Task: estimate the Boltzmann equation in r2SCAN+rVV10 result for stannite CuZn2GaSe4 (I-42m).
Answer: fraction of the phonon thermal conductivity carried by interband tunneling at 300 K (r2SCAN BTE) 1.72 %, ratio of largest to smallest principal lattice thermal conductivity at 300 K from the phonon Boltzmann equation at the r²SCAN level 1.08, minimum over directions of the lattice thermal conductivity κl at 300 K from r2SCAN Boltzmann transport 10.02 W/m·K, mean phonon Γ/ω at 300 K (r2SCAN BTE) 1.39 % and mean κ_lat at T = 300 K obtained by solving the phonon Boltzmann equation with r2SCAN force constants 10.30 W/m·K

Task: estimate the Boltzmann equation in r2SCAN+rVV10 result for As4Ba4Ge (P-43n).
Answer: fraction of the phonon thermal conductivity carried by interband tunneling at 300 K (r2SCAN BTE) 21.66 %, ratio of largest to smallest principal lattice thermal conductivity at 300 K from the phonon Boltzmann equation at the r²SCAN level 1.00, minimum over directions of the lattice thermal conductivity κl at 300 K from r2SCAN Boltzmann transport 1.38 W/m·K, mean phonon Γ/ω at 300 K (r2SCAN BTE) 2.01 % and average lattice thermal conductivity at 300 K (r2SCAN+rVV10) 1.38 W/m·K

Task: estimate the Boltzmann equation in r2SCAN+rVV10 result for chalcopyrite AgAlTe2.
Answer: fraction of the phonon thermal conductivity carried by interband tunneling at 300 K (r2SCAN BTE) 5.56 %, ratio of largest to smallest principal lattice thermal conductivity at 300 K from the phonon Boltzmann equation at the r²SCAN level 1.10, minimum over directions of the lattice thermal conductivity κl at 300 K from r2SCAN Boltzmann transport 1.44 W/m·K, mean phonon Γ/ω at 300 K (r2SCAN BTE) 2.72 % and average lattice thermal conductivity at 300 K (r2SCAN+rVV10) 1.53 W/m·K

Q: What does Boltzmann equation in r2SCAN give for chalcopyrite GeMgP2?
A: The fraction of the phonon thermal conductivity carried by interband tunneling at 300 K (r2SCAN BTE) is 0.93 %, the ratio of largest to smallest principal lattice thermal conductivity at 300 K from the phonon Boltzmann equation at the r²SCAN level is 1.14, the minimum over directions of the lattice thermal conductivity κl at 300 K from r2SCAN Boltzmann transport is 22.58 W/m·K, the mean phonon Γ/ω at 300 K (r2SCAN BTE) is 0.67 %, the mean κ_lat at T = 300 K obtained by solving the phonon Boltzmann equation with r2SCAN force constants is 23.66 W/m·K and the direction-averaged κL (r2SCAN, 300 K, 20 nm grains) is 4.75 W/m·K.

Q: What does Boltzmann equation in r2SCAN+rVV10 give for Ga4GeSb2Se (I-42m)?
A: The fraction of the phonon thermal conductivity carried by interband tunneling at 300 K (r2SCAN BTE) is 1.18 %, the ratio of largest to smallest principal lattice thermal conductivity at 300 K from the phonon Boltzmann equation at the r²SCAN level is 1.07, the minimum over directions of the lattice thermal conductivity κl at 300 K from r2SCAN Boltzmann transport is 9.41 W/m·K, the mean phonon Γ/ω at 300 K (r2SCAN BTE) is 0.87 % and the mean κ_lat at T = 300 K obtained by solving the phonon Boltzmann equation with r2SCAN force constants is 9.86 W/m·K.

Q: What does Boltzmann equation in r2SCAN give for ordered Cd0.2Zn0.8Se0.8S0.2 (Imm2)?
A: The fraction of the phonon thermal conductivity carried by interband tunneling at 300 K (r2SCAN BTE) is 2.00 %, the ratio of largest to smallest principal lattice thermal conductivity at 300 K from the phonon Boltzmann equation at the r²SCAN level is 1.34, the minimum over directions of the lattice thermal conductivity κl at 300 K from r2SCAN Boltzmann transport is 8.23 W/m·K, the mode-averaged phonon linewidth normalized by frequency at 300 K with the r2SCAN meta-GGA is 1.2 % and the mean κ_lat at T = 300 K obtained by solving the phonon Boltzmann equation with r2SCAN force constants is 9.54 W/m·K.

Q: What does Boltzmann equation in r2SCAN give for B2HfO6Sr (R-3)?
A: The fraction of the phonon thermal conductivity carried by interband tunneling at 300 K (r2SCAN BTE) is 4.74 %, the ratio of largest to smallest principal lattice thermal conductivity at 300 K from the phonon Boltzmann equation at the r²SCAN level is 1.61, the minimum over directions of the lattice thermal conductivity κl at 300 K from r2SCAN Boltzmann transport is 3.55 W/m·K, the mean phonon Γ/ω at 300 K (r2SCAN BTE) is 2.03 % and the directionally averaged lattice contribution to the thermal conductivity at 300 K (DFT, r2SCAN) is 5 W/m·K.

Task: estimate the Boltzmann equation in r2SCAN+rVV10 result for zinc-blende ZnS (F-43m).
Answer: fraction of the phonon thermal conductivity carried by interband tunneling at 300 K (r2SCAN BTE) 1.00 %, ratio of largest to smallest principal lattice thermal conductivity at 300 K from the phonon Boltzmann equation at the r²SCAN level 1.00, minimum over directions of the lattice thermal conductivity κl at 300 K from r2SCAN Boltzmann transport 38.64 W/m·K, mean phonon Γ/ω at 300 K (r2SCAN BTE) 1.50 % and average lattice thermal conductivity at 300 K (r2SCAN+rVV10) 38.6 W/m·K
In the lab, it shows a thermal conductivity of 27.2 W/(m K) (298 K, multispectral-grade CVD).

Q: What does Boltzmann equation in r2SCAN+rVV10 give for ordered CuIn0.5Ga0.5Te2 (I-4)?
A: The fraction of the phonon thermal conductivity carried by interband tunneling at 300 K (r2SCAN BTE) is 1.06 %, the ratio of largest to smallest principal lattice thermal conductivity at 300 K from the phonon Boltzmann equation at the r²SCAN level is 1.07, the minimum over directions of the lattice thermal conductivity κl at 300 K from r2SCAN Boltzmann transport is 8.17 W/m·K, the mean phonon Γ/ω at 300 K (r2SCAN BTE) is 1.21 % and the average lattice thermal conductivity at 300 K (r2SCAN+rVV10) is 8.56 W/m·K.

Task: estimate the Boltzmann equation in r2SCAN result for PbSn3O8 (Immm).
Answer: fraction of the phonon thermal conductivity carried by interband tunneling at 300 K (r2SCAN BTE) 1.19 %, ratio of largest to smallest principal lattice thermal conductivity at 300 K from the phonon Boltzmann equation at the r²SCAN level 1.50, minimum over directions of the lattice thermal conductivity κl at 300 K from r2SCAN Boltzmann transport 20.73 W/m·K, mean phonon Γ/ω at 300 K (r2SCAN BTE) 0.90 % and directionally averaged lattice contribution to the thermal conductivity at 300 K (DFT, r2SCAN) 24.5 W/m·K

Task: estimate the Boltzmann equation in r2SCAN result for AsOTmZn (P4/nmm).
Answer: fraction of the phonon thermal conductivity carried by interband tunneling at 300 K (r2SCAN BTE) 3.00 %, ratio of largest to smallest principal lattice thermal conductivity at 300 K from the phonon Boltzmann equation at the r²SCAN level 2.71, minimum over directions of the lattice thermal conductivity κl at 300 K from r2SCAN Boltzmann transport 2.57 W/m·K, mean phonon Γ/ω at 300 K (r2SCAN BTE) 2.60 %, mean κ_lat at T = 300 K obtained by solving the phonon Boltzmann equation with r2SCAN force constants 5.50 W/m·K and direction-averaged κL (r2SCAN, 300 K, 20 nm grains) 2.79 W/m·K

Q: What does Boltzmann equation in r2SCAN+rVV10 give for 2H-MoSe2 (P63/mmc)?
A: The fraction of the phonon thermal conductivity carried by interband tunneling at 300 K (r2SCAN BTE) is 0.08 %, the r2SCAN+rVV10 anisotropy ratio (max/min) of the lattice thermal conductivity at 300 K is 29.9, the minimum over directions of the lattice thermal conductivity κl at 300 K from r2SCAN Boltzmann transport is 1.64 W/m·K, the mode-averaged phonon linewidth normalized by frequency at 300 K in r2SCAN with van der Waals corrections is 0.3 % and the mean κ_lat at T = 300 K obtained by solving the phonon Boltzmann equation with r2SCAN force constants is 33.26 W/m·K.
Measurements on MoSe2 (P63/mmc) find a thermal conductivity of 30 W/(m K) (in the basal plane, 295 K, frequency-domain magneto-optical Kerr effect).

Q: What does Boltzmann equation in r2SCAN+rVV10 give for CdGaSSb (R3m)?
A: The fraction of the phonon thermal conductivity carried by interband tunneling at 300 K (r2SCAN BTE) is 0.46 %, the ratio of largest to smallest principal lattice thermal conductivity at 300 K from the phonon Boltzmann equation at the r²SCAN level is 1.17, the minimum over directions of the lattice thermal conductivity κl at 300 K from r2SCAN Boltzmann transport is 10.86 W/m·K, the mean phonon Γ/ω at 300 K (r2SCAN BTE) is 0.98 % and the mean κ_lat at T = 300 K obtained by solving the phonon Boltzmann equation with r2SCAN force constants is 12.12 W/m·K.

Q: What does Boltzmann equation in r2SCAN give for lead niobium oxide (PbNb2O6) (C2/c)?
A: The fraction of the phonon thermal conductivity carried by interband tunneling at 300 K (r2SCAN BTE) is 15.13 %, the ratio of largest to smallest principal lattice thermal conductivity at 300 K from the phonon Boltzmann equation at the r²SCAN level is 1.59, the minimum over directions of the lattice thermal conductivity κl at 300 K from r2SCAN Boltzmann transport is 2.33 W/m·K, the mean phonon Γ/ω at 300 K (r2SCAN BTE) is 2.65 % and the directionally averaged lattice contribution to the thermal conductivity at 300 K (DFT, r2SCAN) is 3.05 W/m·K.

Task: estimate the Boltzmann equation in r2SCAN result for chalcopyrite As2SiZn (I-42d).
Answer: fraction of the phonon thermal conductivity carried by interband tunneling at 300 K (r2SCAN BTE) 0.72 %, ratio of largest to smallest principal lattice thermal conductivity at 300 K from the phonon Boltzmann equation at the r²SCAN level 1.08, minimum over directions of the lattice thermal conductivity κl at 300 K from r2SCAN Boltzmann transport 20.80 W/m·K, mean phonon Γ/ω at 300 K (r2SCAN BTE) 0.46 % and mean κ_lat at T = 300 K obtained by solving the phonon Boltzmann equation with r2SCAN force constants 21.95 W/m·K
When it is measured, the thermal conductivity is 14 W/(m K) (300 K).

Task: estimate the Boltzmann equation in r2SCAN result for BaO8Te3 (C2/c).
Answer: fraction of the phonon thermal conductivity carried by interband tunneling at 300 K (r2SCAN BTE) 8.54 %, ratio of largest to smallest principal lattice thermal conductivity at 300 K from the phonon Boltzmann equation at the r²SCAN level 2.36, minimum over directions of the lattice thermal conductivity κl at 300 K from r2SCAN Boltzmann transport 2.11 W/m·K, mean phonon Γ/ω at 300 K (r2SCAN BTE) 1.70 % and directionally averaged lattice contribution to the thermal conductivity at 300 K (DFT, r2SCAN) 3.27 W/m·K